Calculated properties

Na<sub>2</sub>ZnGe<sub>2</sub>S<sub>6</sub> (Cc)
functional: revPBE+D3
calculated bandgap: 2.28 eV
measured: band gap 3.25 eV

dilithium oxide (Fm-3m), using the r²SCAN-relaxed structure
functional: HSE06 with spin-orbit coupling
calculated bandgap: 6.64 eV
measured: band gap 8.0 eV (single crystal)

Sm<sub>2</sub>Ti<sub>2</sub>O<sub>5</sub>S<sub>2</sub> (I4/mmm)
functional: optB88-vdW
remark: 4f levels left out
calculated bandgap: 0.79 eV
measured: band gap 2.13 eV

CdI2-type titanium(II) chloride (P-3m1)
functional: r2SCAN meta-GGA
remark: it relaxed far from the starting structure
calculated bandgap: 0.91 eV

spinel Tm<sub>2</sub>CdS<sub>4</sub>, using the r²SCAN-relaxed structure
functional: LC-ωPBE
remark: 4f levels left out
calculated bandgap: 7.00 eV
measured: optical gap 2.4 eV (spinel, approximate, optical absorption)

CaTi2O4-type magnesium chromite
functional: r2SCAN+U
calculated bandgap: 2.90 eV
measured: MgCr2O4 (Fd-3m): optical gap 1.95 eV (nanostructure, diffuse reflectance)

barium zinc oxysulfide (Cmcm), using the r²SCAN-relaxed structure
functional: r2SCAN0
calculated bandgap: 4.36 eV
measured: band gap 3.9 eV (powder, diffuse reflectance)

Ba(IO3)2·H2O (C2/c)
functional: optB86b-vdW
calculated bandgap: 3.58 eV

skutterudite iridium triantimonide
functional: PBE+D3
calculated bandgap: 0.16 eV

dithorium trisulfide (Pnma)
functional: PBE0
calculated bandgap: 0.24 eV

Ba<sub>2</sub>V<sub>4</sub>Te<sub>3</sub>O<sub>18</sub> (C2/c)
functional: revTPSS
calculated bandgap: 2.89 eV

cubic Sc2O3 (Ia-3)
functional: DFT (PBEsol)
calculated bandgap: 3.87 eV
measured: band gap 5.7 eV